Calculated properties

* Cu2AgPSe4 (I-42m, #121), calculated at 300 K: DFT (r2SCAN) 50% thermal conductivity accumulation frequency 38 1/cm, 90% thermal conductivity accumulation frequency 102 1/cm
* Sr2SnMoO6 (P21/c): r2SCAN+U and HSE06 highest polar longitudinal optical phonon frequency 754 1/cm
* Li8N2Te (I4_1md, #109), hole-type charge carriers: HSE06 + spin-orbit coupling maximum S²σ/τ at room temperature 7.6 ×10¹⁰ W/(m K² s), maximum S²σ/τ at 600 K 17 ×10¹⁰ W/(m K² s), maximum S²σ/τ at 900 K 25 ×10¹⁰ W/(m K² s)
* CdAl4P4Se (R3m), at 600 K: DFT (r2SCAN) median heat-carrier speed in the most thermally conductive direction 2.5 km s⁻¹, κ-weighted median phonon lifetime for transport along the most conductive direction 5.5 ps
* CrInF6 (R-3, #148): r2SCAN+U rms displacement of In along c at 298 K 0.077 Å, root-mean-square displacement of indium perpendicular to the c axis at 298 K 0.083 Å, rms displacement of Cr along c at 298 K 0.073 Å, root-mean-square displacement of chromium perpendicular to the c axis at 298 K 0.079 Å, rms displacement of F along c at 298 K 0.115 Å, root-mean-square displacement of fluorine perpendicular to the c axis at 298 K 0.110 Å
* SrBaGeO4 (P2_12_12_1, #19), hole-type charge carriers: HSE06 + spin-orbit coupling (remark: The holes are so heavy that they may hop rather than move in bands, which the calculation assumes) Seebeck coefficient at 900 K and a carrier concentration of 1e+18 cm⁻³ 862 μV/K, Seebeck coefficient at 900 K and a carrier concentration of 1e+19 cm⁻³ 663 μV/K, Seebeck coefficient at 900 K and a carrier concentration of 1e+20 cm⁻³ 465 μV/K, Seebeck coefficient at 900 K and a carrier concentration of 1e+21 cm⁻³ 269 μV/K
* MnSrOSe (P2_1/m, #11): DFT (r2SCAN) root-mean-square displacement of Sr along one axis at 0 K 0.045 Å, root-mean-square displacement of Mn along one axis at 0 K 0.049 Å, root-mean-square displacement of O along one axis at 0 K 0.061 Å, root-mean-square displacement of Se along one axis at 0 K 0.047 Å
* MgCa2Li4Si2N6 (C2/m, #12), hole-type charge carriers: r2SCAN + spin-orbit coupling Seebeck coefficient at 600 K and a carrier concentration of 1e+18 cm⁻³ 773 μV/K, Seebeck coefficient at 600 K and a carrier concentration of 1e+19 cm⁻³ 575 μV/K, Seebeck coefficient at 600 K and a carrier concentration of 1e+20 cm⁻³ 378 μV/K, Seebeck coefficient at 600 K and a carrier concentration of 1e+21 cm⁻³ 187 μV/K
* Na2Mo2O7 (sodium dimolybdate) (Cmce, #64): DFT (r2SCAN) mean phonon frequency ⟨ω⟩ for Na atoms 173 1/cm, mean phonon frequency ⟨ω⟩ for Mo atoms 282 1/cm, mean phonon frequency ⟨ω⟩ for O atoms 439 1/cm
* ordered Mg0.125Zn0.875O (P3m1, #156), CB electrons: r2SCAN + spin-orbit coupling Seebeck coefficient at 900 K and a carrier concentration of 1e+18 cm⁻³ -451 μV/K, Seebeck coefficient at 900 K and a carrier concentration of 1e+19 cm⁻³ -258 μV/K, Seebeck coefficient at 900 K and a carrier concentration of 1e+20 cm⁻³ -100 μV/K
* SrK2P2O7 (P2_1/c, #14): DFT (r2SCAN) electron Fröhlich parameter α_e 3.84, stabilisation energy of the electron polaron 173 meV, conduction-band polaron mass 1.2 mₑ, effective longitudinal optical phonon frequency 43 meV
* PtCs2C2 (P-3m1, #164), calculated at 600 K: DFT (r2SCAN) lattice heat conductivity 2.6 W/(m K), lattice thermal conductivity without isotope scattering 2.6 W/(m K), phonon thermal conductivity for a grain size of 100 nm 2.4 W/(m K), lattice thermal diffusivity α_L 2.0 mm²/s, C_V per unit volume 1.30 MJ/(m³ K), heat-capacity-weighted mean anharmonic linewidth relative to frequency (%) 7.3
* SbSeI (Pnma), at 300 K: r2SCAN+rVV10 lattice contribution to the thermal conductivity along a within one grain of size 100 nm 0.39 W/(m K), lattice thermal conductivity along the b axis within a single 100 nm grain 2.4 W/(m K), c-axis lattice thermal conductivity of a single 100 nm grain 0.45 W/(m K)
* Ti4ON3 (Pm-3m): DFT (r2SCAN) differential Raman cross section per unit volume of the strongest line 0 ×10⁻⁹ per cm per sr, total Raman scattering efficiency 0 ×10⁻⁹ per cm per sr
* IrFe7 (P4/mmm, #123): DFT (PBEsol) ħω_p (majority spin) 2.8 eV, N(E_F) for majority spin 0.50 per eV per atom, λ (majority spin) 0.23, λ_tr (majority spin) 0.26, Drude plasma energy ħω_p in the minority-spin channel 3.4 eV, N(E_F) for minority spin 0.26 per eV per atom
* Mn2ErO5 (Pbam, #55), calculated at 300 K: r2SCAN+U lattice heat conductivity 8.9 W/(m K), lattice thermal conductivity without isotope scattering 9.0 W/(m K), phonon thermal conductivity for a grain size of 100 nm 5.0 W/(m K), lattice thermal diffusivity α_L 3.2 mm²/s, C_V per unit volume 2.84 MJ/(m³ K), heat-capacity-weighted mean anharmonic linewidth relative to frequency (%) 1.2
* PtCdSr3O6 (R-3c, #167), calculated at 300 K: DFT (r2SCAN) frequency at 50% cumulative lattice thermal conductivity for 100 nm grains 73 1/cm, frequency at 90% cumulative lattice thermal conductivity for 100 nm grains 197 1/cm
* AlCu2BSe4 (I-4, #82), CB electrons: r2SCAN + spin-orbit coupling maximum S²σ/τ at room temperature 17 ×10¹⁰ W/(m K² s), maximum S²σ/τ at 600 K 51 ×10¹⁰ W/(m K² s), maximum S²σ/τ at 900 K 81 ×10¹⁰ W/(m K² s)
* AlZr3O (Cmcm, #63): DFT (r2SCAN) RMS Fermi speed 0.43 ×10⁶ m/s, logarithmic average phonon frequency ω_log 21 meV, λ-weighted rms phonon frequency √⟨ω²⟩ 26 meV, electron-phonon coupling constant λ times mean square phonon energy 280 meV², median phonon energy weighted by α²F(ω)/ω 20 meV, maximum phonon energy 52 meV
* LiNiO2 (lithium nickel oxide) (C2/m, #12): r2SCAN+U average self-force constant of Li 49 N/m, average self-force constant of Ni 406 N/m, average self-force constant of O 200 N/m
* Ca2P2O7 (calcium pyrophosphate) (P2_1/c, #14), calculated at 300 K: DFT (r2SCAN) 50% thermal conductivity accumulation frequency 63 1/cm, 90% thermal conductivity accumulation frequency 236 1/cm
* ZnCN2 (zinc cyanamide) (I-42d, #122), CB electrons: r2SCAN + spin-orbit coupling Seebeck coefficient at 600 K and a carrier concentration of 1e+18 cm⁻³ -550 μV/K, Seebeck coefficient at 600 K and a carrier concentration of 1e+19 cm⁻³ -353 μV/K, Seebeck coefficient at 600 K and a carrier concentration of 1e+20 cm⁻³ -168 μV/K, Seebeck coefficient at 600 K and a carrier concentration of 1e+21 cm⁻³ -52 μV/K
* MoSrBa2O6 (I4/m, #87), CB electrons: r2SCAN + spin-orbit coupling Seebeck coefficient at room temperature and a carrier concentration of 1e+18 cm⁻³ -567 μV/K, Seebeck coefficient at room temperature and a carrier concentration of 1e+19 cm⁻³ -370 μV/K, Seebeck coefficient at room temperature and a carrier concentration of 1e+20 cm⁻³ -186 μV/K, Seebeck coefficient at room temperature and a carrier concentration of 1e+21 cm⁻³ -67 μV/K
* Ba3CaPdO6 (R-3c), at 600 K: DFT (r2SCAN) frequency at 50% cumulative lattice thermal conductivity for 100 nm grains 67 1/cm, frequency at 90% cumulative lattice thermal conductivity for 100 nm grains 222 1/cm
* C-type scandium oxide: DFT (r2SCAN) mean linear CTE at room temperature 7.0 ppm/°C, average linear thermal expansion coefficient between 300 and 1000 K 8.5 ppm/°C, mean linear CTE at room temperature (full QHA) 7.2 ppm/°C, mode-averaged Grüneisen parameter ⟨γ⟩ at room temperature 1.42, thermal pressure slope α_V·K_T at room temperature 3.7 MPa/K, ΔV_ZP/V_static 0.76 % of volume; vs measured: linear thermal expansion coefficient = 7.7 10⁻⁶/K (293 to 2073 K)
* BaMgBiF (P4/nmm), electrons: HSE06 + spin-orbit coupling Seebeck coefficient at room temperature and a carrier concentration of 1e+18 cm⁻³ -378 μV/K, Seebeck coefficient at room temperature and a carrier concentration of 1e+19 cm⁻³ -189 μV/K, Seebeck coefficient at room temperature and a carrier concentration of 1e+20 cm⁻³ -60 μV/K, Seebeck coefficient at room temperature and a carrier concentration of 1e+21 cm⁻³ -35 μV/K
* Ti2Zn3O7 (Cmc2_1, #36), hole-type charge carriers: r2SCAN + spin-orbit coupling Seebeck coefficient at 900 K and a carrier concentration of 1e+18 cm⁻³ 888 μV/K, Seebeck coefficient at 900 K and a carrier concentration of 1e+19 cm⁻³ 690 μV/K, Seebeck coefficient at 900 K and a carrier concentration of 1e+20 cm⁻³ 492 μV/K, Seebeck coefficient at 900 K and a carrier concentration of 1e+21 cm⁻³ 297 μV/K
* TaLaBa2O6 (C2/m, #12): DFT (r2SCAN) (remark: without LO-TO splitting) highest optical phonon frequency at Γ 784 1/cm
* MgCa3O4 (Cmmm, #65), calculated at 300 K: DFT (r2SCAN) third- to second-order force ratio F_3/F_2 in percent at classical thermal displacements 13, four-phonon scattering as a percentage of all scattering of heat-carrying phonons 24, coherence contribution to lattice thermal conductivity in percent 8
* BiAgBaTe3 (P2_1/m, #11), hole-type charge carriers: r2SCAN + spin-orbit coupling (remark: The undoped crystal's own electrons and holes change the coefficient by 10 μV/K or more up to 10¹⁸ per cm³ at 300 K, up to 10¹⁹ at 600 K and up to 10²⁰ at 900 K, and the second set's often at heavier doping and lower temperature too. Those values, of which some even have their sign reversed, hang on the gap, and on giving electrons and holes the same relaxation time. r2SCAN usually makes a gap too narrow. HSE06 gives these bands a gap of 0.54 eV) maximum S²σ/τ at room temperature 8.7 ×10¹⁰ W/(m K² s), maximum S²σ/τ at 600 K 12 ×10¹⁰ W/(m K² s), maximum S²σ/τ at 900 K 12 ×10¹⁰ W/(m K² s)
* VMnMgF6 (P4_2nm, #102): r2SCAN+U mean phonon frequency ⟨ω⟩ for Mg atoms 341 1/cm, mean phonon frequency ⟨ω⟩ for Mn atoms 203 1/cm, mean phonon frequency ⟨ω⟩ for V atoms 262 1/cm, mean phonon frequency ⟨ω⟩ for F atoms 292 1/cm
* Ca2N (R-3m): DFT (r2SCAN) free-carrier plasma frequency 2.8 eV, RMS Fermi speed 0.53 ×10⁶ m/s, N(E_F) for both spins 0.26 per eV per atom, electron-phonon coupling strength 0.10, transport electron-phonon coupling constant 0.07, phonon energy ħω where cumulative λ_tr(ω) reaches λ_tr/2 27 meV; vs measured: plasma energy = 2.78 eV (Drude-Lorentz fit to reflectivity)